Calculated properties

TiVO4 (Pmn21, No. 31)
functional: HSE06
magnetic moment: 0.17 μB per atom

TiNb2Al8 (C2/m, No. 12)
functional: PBE
enthalpy of formation: -0.34 eV atom⁻¹

ordered PtS0.5Se1.5 (Pm, No. 6)
functional: optB88-vdW
volume per atom: 21.4 Å³ per atom

SnSb2Te4 (R-3m), sheet, 1 layer
functional: LDA
conduction band minimum below the vacuum level: 4.51 eV

MoSSe (P-6m2, No. 187)
functional: LDA
computed max. energy gap near E_F: 0.665 eV
computed occupied-unoccupied gap: 0.665 eV
experimental value: MoSSe (Janus 1H monolayer, P3m1): optical gap 1.75 eV (monolayer, 77 K, photoluminescence)

C40 MoSi2 (0001), film 4.4 angstroms in thickness
functional: PBEsol
mean distance to the closest neighbouring atom: 2.500 angstrom
distance between the top and bottom atomic planes of the slab: 2.194 angstrom
shortest interatomic distance d_min: 2.500 angstrom

Hg4S2SeTe (Cm, No. 8)
functional: PBEsol
a: 14.38 angstrom
lattice parameter b: 4.314 angstrom
lattice parameter c: 7.478 angstrom
theoretical density: 7.801 g cm⁻³
mean distance to the closest neighbouring atom: 2.593 angstrom
cell angle beta (conventional cell): 99.98 °

YSc2AlN4 (P2/m, No. 10), neutral Al-site vacancy (V_Al), calculated in a cell of 32 atoms
functional: r2SCAN
mean outward relaxation of the nearest neighbours around the defect: 0.235 angstrom
maximum change in position of a host atom: 0.259 angstrom

Mo2ReS5Se, two-dimensional crystal
functional: PBEsol
remark: doubtful
workfunction: 4.40 eV

SnSi2GeO8 (C2, No. 5)
functional: PBEsol
volume per atom: 15.3 Å³ per atom

Ta3VO10 (Pm, No. 6), F-for-O substitution (F_O) (site 1 of 10), x_F = 2.5%
functional: PBEsol
computed max. energy gap near E_F: 1.290 eV
computed occupied-unoccupied gap: 0.170 eV

Ga2AlPAs2 (Imm2, No. 44), neutral Ga-on-Al antisite defect (Ga_Al), 30-atom host supercell, chemical potentials taken from the elemental phases
functional: PBEsol+D3
remark: doubtful: it includes the strain energy of another functional's geometry
E_f: 0.29 eV

2H-SiC, N-for-C substitution (N_C), substituted fraction x = 1/18
functional: r2SCAN
a: 3.076 angstrom
lattice parameter c: 5.025 angstrom
doped-site bond distance d_avg, averaged over the 4 nearest neighbours: 1.909 angstrom
ΔV/V (per-atom volumes): -0.361 %

TiSiO4 (010) (Cmmm, No. 65), film 6.4 angstroms in thickness
functional: PBE
conduction band minimum below the vacuum level: 6.26 eV

RuCo4 (001) (C2/m, No. 12), film 15.8 angstroms in thickness
functional: vdW-DF-C09
magnetic moment: 1.02 μB per atom

LiSbSe2, Cl-for-Se substitution (Cl_Se) (6-fold site) in a sheet, substituted fraction x = 1/16
functional: PBE
remark: doubtful: it includes the strain energy of another functional's geometry
substitution energy E_sub: -0.66 eV

SnGe2Si3N8 (Pm, No. 6)
functional: LDA
remark: doubtful: it includes the strain energy of another functional's geometry
enthalpy of formation: -0.74 eV atom⁻¹

YPdGe (F-43m), (110) surface, 11.4 Å film
functional: PBE
mean distance to the closest neighbouring atom: 2.676 angstrom
distance between the top and bottom atomic planes of the slab: 9.078 angstrom
shortest interatomic distance d_min: 2.564 angstrom

epsilon-Ti2N (100), film 9.9 angstroms in thickness
functional: SevenNet-l3i5 (machine-learned potential)
surface formation energy: 1.88 J m⁻²

CsLuS2 (R-3m), (11-20) surface, 5.9 Å film
functional: PBEsol
computed minimum direct energy gap: 1.774 eV

TaWCN (Pmm2), Nb substituting for Ta, 25% Nb
functional: PBE
electronic density of states near the Fermi level (within about 0.4 eV): 0.107 states/eV per atom

W3ReS8 (Pmm2), Cl substituting for S (site 4 of 4), 12.5% Cl
functional: r²SCAN+rVV10
electronic density of states near the Fermi level (within about 0.4 eV): 0.172 states/eV per atom

hcp La (10-10), film 9.5 angstroms in thickness
functional: revPBE+D3(BJ)
electronic density of states near the Fermi level (within about 0.2 eV): 1.729 states/eV per atom

SnGeSb2Se2Te3 (Cm, No. 8)
functional: PBEsol
enthalpy of formation: -0.16 eV atom⁻¹

BaBrI, two-dimensional crystal
functional: HSEsol
computed max. energy gap near E_F: 5.523 eV
computed occupied-unoccupied gap: 5.523 eV

GaAlO3 (R32, No. 155), neutral O-site vacancy (V_O) (site 2 of 2), 40-atom host supercell, chemical potentials taken from the elemental phases
functional: r²SCAN+D3(BJ)
E_f: 6.87 eV

SnSi2 (Imm2, No. 44)
functional: LDA
remark: doubtful: it includes the strain energy of another functional's geometry
enthalpy of formation: 0.12 eV atom⁻¹

Sc3GaO6 (R3, No. 146)
functional: PBE
remark: doubtful: it includes the strain energy of another functional's geometry
enthalpy of mixing ΔH_mix from the R-3 end members Ga2O3 and Sc2O3: 11.93 meV atom⁻¹

tetrataenite (NiFe), (110) facet, film 5.3 angstroms in thickness
functional: RPBE
remark: doubtful: it includes the strain energy of another functional's geometry
surface formation energy: 2.44 J m⁻²

Mg2OsH6 (111) (Fm-3m, No. 225), film 15.3 angstroms in thickness
functional: PBE
computed band-gap energy: 3.32 eV

In3Ga3SeS2Te3, sheet
functional: PBEsol+D3(BJ)
remark: doubtful
conduction band minimum below the vacuum level: 4.52 eV

α-Si3N4 (P31c), O substituting for N (site 1 of 4), 1 in 16
functional: mBJ
total spin magnetic moment of the cell: 1 μ_B
maximum site-projected spin moment: 0.332 μ_B